* Mn3GaN (Cmcm, no. 63): r²SCAN maximum local moment m_max 3.21 μ_B, magnetization 0.55 T, spin polarization ratio at the Fermi energy (absolute value) 21 %, E(lowest non-FM order) − E(FM) -87 meV per magnetic atom; vs experiment: Mn3GaN (cubic, Pm-3m): ordered moment 2.34 μB (for Mn, 4.2 K)
* Ge2ReO6 (P-31m, no. 162): r²SCAN maximum local moment m_max 1.49 μ_B, magnetization 0.00 T, E(lowest non-FM order) − E(FM) -33 meV per magnetic atom
* Cu(OH)Br (P21/c, no. 14): r2SCAN+rVV10 maximum local moment m_max 0.61 μ_B, magnetization 0.00 T, E(lowest non-FM order) − E(FM) -27 meV per magnetic atom
* Y2Mn2Te5 (Cm, no. 8): r2SCAN+rVV10 maximum local moment m_max 4.33 μ_B, magnetization 0.00 T, E(lowest non-FM order) − E(FM) -104 meV per magnetic atom
* Rb6Ba4Ni5Ir5O30 (R-3m, no. 166): r²SCAN maximum local moment m_max 1.67 μ_B, magnetization 0.09 T, spin polarization ratio at the Fermi energy (absolute value) 68 %, E(lowest non-FM order) − E(FM) -26 meV per magnetic atom
* monoclinic V2O3: r2SCAN+U (remark: the magnetic order is undecided) maximum local moment m_max 1.46 μ_B, magnetization 0.00 T; vs experiment: ordered moment 1.2 μB (for V, neutron diffraction)
* TaMo2O6 (Pna21): r2SCAN+U maximum local moment m_max 1.67 μ_B, magnetization 0.00 T, E(lowest non-FM order) − E(FM) -6 meV per magnetic atom
* Fe2Pt3Si (C2/m, no. 12): r²SCAN (remark: the magnetic order is undecided) maximum local moment m_max 3.16 μ_B, magnetization 0.94 T, spin polarization ratio at the Fermi energy (absolute value) 32 %
* BiNbSbSe6 (C2): r2SCAN+rVV10 maximum local moment m_max 0.52 μ_B, magnetization 0.00 T, spin polarization ratio at the Fermi energy (absolute value) 0.00 %, E(lowest non-FM order) − E(FM) -5 meV per magnetic atom
* Ag11Mg11Fe3AlO3F39 (P3, no. 143): r²SCAN (remark: the magnetic order is undecided) maximum local moment m_max 3.90 μ_B, magnetization 0.07 T, E(lowest non-FM order) − E(FM) -192 meV per magnetic atom
* Zn3BN3 (R32): r²SCAN (remark: the magnetic order is undecided) maximum local moment m_max 0.06 μ_B, magnetization 0.04 T, spin polarization ratio at the Fermi energy (absolute value) 73 %
* GaRuO4 (Cmmm): r²SCAN maximum local moment m_max 1.51 μ_B, magnetization 0.00 T, E(lowest non-FM order) − E(FM) -31 meV per magnetic atom
* FeInIrS5 (P2/m): r2SCAN+rVV10 maximum local moment m_max 3.40 μ_B, magnetization 0.00 T, E(lowest non-FM order) − E(FM) -273 meV per magnetic atom
* Pu5AgHg2 (Cmcm, no. 63): r²SCAN maximum local moment m_max 5.52 μ_B, magnetization 1.69 T, spin polarization ratio at the Fermi energy (absolute value) 55 %, E(lowest non-FM order) − E(FM) 11 meV per magnetic atom
* CrVF8 (P-1, no. 2): r2SCAN+U+rVV10 maximum local moment m_max 2.37 μ_B, magnetization 0.00 T, E(lowest non-FM order) − E(FM) -3 meV per magnetic atom
* FePtSi2 (Pmn21): r²SCAN maximum local moment m_max 1.78 μ_B, magnetization 0.00 T, spin polarization ratio at the Fermi energy (absolute value) 0.00 %, E(lowest non-FM order) − E(FM) -49.8 meV per magnetic atom
* CaCu3HfTc3O12 (P1, no. 1): r2SCAN+U maximum local moment m_max 1.54 μ_B, magnetization 0.00 T
* ZnTi2GeS6 (P-3m1, no. 164): r2SCAN+rVV10 maximum local moment m_max 0.53 μ_B, magnetization 0.00 T, spin polarization ratio at the Fermi energy (absolute value) 0.00 %, E(lowest non-FM order) − E(FM) -5 meV per magnetic atom
* Ag4MnO3S (P-1, no. 2): r2SCAN+rVV10 (remark: the magnetic order is undecided) maximum local moment m_max 4.20 μ_B, magnetization 0.02 T, spin polarization ratio at the Fermi energy (absolute value) 14 %, E(lowest non-FM order) − E(FM) -9 meV per magnetic atom
* CuMg4V2O10 (P1, no. 1): HSE maximum local moment m_max 0.73 μ_B, E(lowest non-FM order) − E(FM) -2 meV per magnetic atom
* Ti5VCrBi (Pmm2, no. 25): r²SCAN maximum local moment m_max 2.91 μ_B, magnetization 0.00 T, spin polarization ratio at the Fermi energy (absolute value) 0.00 %
* ScCoNi3As4 (R3m, no. 160): r2SCAN+rVV10 maximum local moment m_max 2.02 μ_B, spin polarization ratio at the Fermi energy (absolute value) 10 %
* Mn2HfSe4 (C2/c, no. 15): r2SCAN+rVV10 maximum local moment m_max 4.34 μ_B, magnetization 0.00 T, E(lowest non-FM order) − E(FM) -44 meV per magnetic atom
* LaVS4 (P-1): r2SCAN+rVV10 (remark: the magnetic order is undecided) maximum local moment m_max 1.12 μ_B, magnetization 0.09 T, spin polarization ratio at the Fermi energy (absolute value) 19 %, E(lowest non-FM order) − E(FM) 0.0 meV per magnetic atom
* V3Fe5Zn2 (R3m): r²SCAN maximum local moment m_max 2.69 μ_B, magnetization 0.00 T, spin polarization ratio at the Fermi energy (absolute value) 0.00 %
* Co4Pt5Sb (P4/m, no. 83): r²SCAN maximum local moment m_max 2.16 μ_B, magnetization 0.76 T, spin polarization ratio at the Fermi energy (absolute value) 47 %, E(lowest non-FM order) − E(FM) 15 meV per magnetic atom
* Rh3V2O10 (P21/c): r²SCAN (remark: the magnetic order is undecided) maximum local moment m_max 0.19 μ_B, magnetization 0.06 T, E(lowest non-FM order) − E(FM) 0.0 meV per magnetic atom
* Mg2MnRuN4 (C2221, no. 20): r²SCAN maximum local moment m_max 2.59 μ_B, magnetization 0.00 T, spin polarization ratio at the Fermi energy (absolute value) 0.00 %, E(lowest non-FM order) − E(FM) -10.4 meV per magnetic atom
* CoNi4Pt (Cmmm, no. 65): r²SCAN maximum local moment m_max 2.07 μ_B, magnetization 0.93 T, spin polarization ratio at the Fermi energy (absolute value) 65 %, E(lowest non-FM order) − E(FM) 44 meV per magnetic atom
* Ba2NiAlN3 (P21/c, no. 14): r²SCAN maximum local moment m_max 1.08 μ_B, magnetization 0.00 T, E(lowest non-FM order) − E(FM) -33 meV per magnetic atom
* Li22Mg5Mn4N18 (P1): r2SCANh (remark: the magnetic order is undecided) maximum local moment m_max 1.57 μ_B, magnetization 0.14 T, E(lowest non-FM order) − E(FM) 2 meV per magnetic atom
* Nd2TiVO6 (C2/m, no. 12): r²SCAN (remark: 4f moments left out) maximum local moment m_max 1.89 μ_B, magnetization 0.00 T, E(lowest non-FM order) − E(FM) -30 meV per magnetic atom